Bi₂O₂Se in I4/mmm
functional: HSE
mean atomic volume: 18.4 Å³ per atom
observed: volume 18.49 Å³/atom (diffraction)

MgInBr2Cl in P4/mmm, +2% uniaxial strain along [110]
functional: HSE
mean atomic volume: 28.4 Å³ per atom

AlGeS2 in R-3m
functional: AM05
mean atomic volume: 19.5 Å³ per atom

TlGa3Te4S4 in P1
functional: N12
mean atomic volume: 26.8 Å³ per atom

In₄NAs₂Sb in R3m
functional: GGA-PBEsol
mean atomic volume: 26.2 Å³ per atom

Cs₂Pd₂PtSe₄ in Fmmm, under biaxial strain of +1.5% in the (010) plane
functional: MACE-MPA-0 (machine-learned potential)
mean atomic volume: 31.0 Å³ per atom

IrRu₂ in I4/mmm
functional: PET-OMat-S (machine-learned potential)
mean atomic volume: 14.0 Å³ per atom

SnO in Pmn21
functional: r²SCAN+rVV10
mean atomic volume: 19.0 Å³ per atom
observed: SnO (P4/nmm): volume 18.13 Å³/atom (296 K, diffraction)

GaAl₃N₃As in Pm
functional: r²SCAN
mean atomic volume: 13.1 Å³ per atom

Ca2GeSe4 in Ama2
functional: SevenNet-0 (machine-learned potential)
mean atomic volume: 27.1 Å³ per atom

Hf₃NbCN₃ in P4/mmm
functional: HSE
mean atomic volume: 11.5 Å³ per atom

Zr3Pd4Bi2As2 in I-42m
functional: GGA-PBEsol
mean atomic volume: 21.7 Å³ per atom

Ba₆Se₃TeS₂ in C2/m
functional: GGA-PBEsol
mean atomic volume: 35.1 Å³ per atom

B₂PSb in R3m
functional: MACE-MPA-0 (machine-learned potential)
mean atomic volume: 15.2 Å³ per atom

GeSi₂ in P3m1
functional: HISS
mean atomic volume: 20.7 Å³ per atom

SrRu₂Si₂ in I4/mmm
functional: PET-OMAD-S (machine-learned potential)
mean atomic volume: 17.6 Å³ per atom